* MgHg2ZnTe4 (P3m1, no. 156): evGW0@r2SCAN calculated energy gap 0.88 eV
* NiS2 (Pa-3), on the lattice of AgS2: r2SCAN+SOC (remark: doubtful: the gap is so narrow that the bands may be crossed or inverted) calculated energy gap 0.13 eV; vs experiment: unstrained NiS2 (vaesite, Pa-3): band gap = 0.27 eV (300 K, approximate value)
* Zn2CuAl (Cmmm): LDA (VWN) calculated energy gap 0.00 eV
* Sr2AuCuAs2 (P-6m2, no. 187): HSE06 hybrid DFT calculated energy gap 0.00 eV
* K2RbErI6 (R3): HSE06 hybrid DFT calculated energy gap 3.49 eV
* Sr2PdCu (R3m, no. 160), (11-20) biaxial strain, ε = -2%: mBEEF calculated energy gap 0.00 eV
* LuScNb2O8 (I-4m2, no. 119), in the LuScV2O8 lattice: M06-SX calculated energy gap 6.28 eV
* ordered Mg0.5Zn0.5O (R3m, no. 160): WC calculated energy gap 1.62 eV; vs experiment: Mg0.5Zn0.5O (alloy): band gap = 4.5 eV (film)
* Ir2FeNi (I-4m2, no. 119): r2SCAN meta-GGA calculated energy gap 0.00 eV
* CuSi2P3 (Imm2): HSE06 hybrid DFT calculated energy gap 0.29 eV
* CdZn2S2Se (C222, no. 21): HSE06 hybrid DFT calculated energy gap 1.81 eV
* CuNCO (P21/m, no. 11): PBEsol+D3(BJ) calculated energy gap 2.89 eV
* cuprite Cu2O, [110]–[001] shear strain: +1.5%: r2SCAN meta-GGA calculated energy gap 0.78 eV; vs experiment: unstrained Cu2O (cuprite, Pn-3m): band gap = 2.0 eV
* Ta2Mo3 (R-3m, no. 166): HSE06 hybrid DFT calculated energy gap 0.00 eV
* MoP2 (Cmc21, no. 36), (100) biaxial strain, ε = -1%: DFT (PBEsol) calculated energy gap 0.00 eV; vs experiment: unstrained MoP2 (orthorhombic Cmc21): band gap = 0 eV (metallic, no gap)
* InBN2 (P-4m2, no. 115), pressure: 3 GPa: HSEsol calculated energy gap 1.99 eV
* Cs2ZrBr5I (I4mm, no. 107), +1.6% (100) biaxial strain, out-of-plane dimension fixed: HSE06 hybrid DFT calculated energy gap 3.41 eV
* Ga4AlP4As (Imm2): TPSSh calculated energy gap 2.06 eV
* KBiO2 (C2/c), +3% biaxial strain in the (010) plane, other dimensions held: B1WC calculated energy gap 2.83 eV
* CsRbCd2P2 (P4mm, no. 99), in the CsRbCd2As2 lattice: HSE06 hybrid DFT calculated energy gap 1.11 eV
* BaCaAu2Zn2 (C2/m, no. 12): HSE06 hybrid DFT calculated energy gap 0.00 eV
* HfCoNiSi3 (R3m, no. 160), +1% (0001) biaxial strain, out-of-plane dimension fixed: HSE06 hybrid DFT calculated energy gap 0.00 eV
* CaF2 (Fm-3m), +1% biaxial strain in the (110) plane: revPBE0 calculated energy gap 10.37 eV; vs experiment: unstrained CaF2 (Fm-3m): band gap = 12.5 eV
* Cu4ZnGe2 (P4/mmm, no. 123): HSE03+SOC calculated energy gap 0.00 eV
* Ta2NbAu6 (R-3m, no. 166): DFT (PBEsol) calculated energy gap 0.00 eV
* ordered PtS1.5Te0.5 (P3m1, no. 156): BEEF-vdW (remark: doubtful: it relaxed to a cell whose proportions differ from the given one's by over 8%) calculated energy gap 0.32 eV
* Ba2HgTe2F2 (P-4m2): PBEsol+D3 calculated energy gap 1.34 eV
* Ba2Cd2Au4ZnCu (C222, no. 21), in the Ba2Cd2Au4ZnAg lattice: HSE06 hybrid DFT calculated energy gap 0.00 eV
* GaAl2N3 (I-4m2, no. 119): DFT-LDA calculated energy gap 3.22 eV; vs experiment: GaAl2N3 (alloy, P63mc): band gap = 4.87 eV (film, optical transmittance and reflectance)
* Ba2TiPtO6 (Fm-3m): HSE06 hybrid DFT calculated energy gap 2.48 eV
* Ba3SrHf4O12 (Amm2, no. 38), (001) biaxial strain, ε = +1.2%: HSE12 calculated energy gap 5.82 eV
* Ru4Cu3NiP4 (P-43m, no. 215): PBEsol+DMFT calculated energy gap 0.00 eV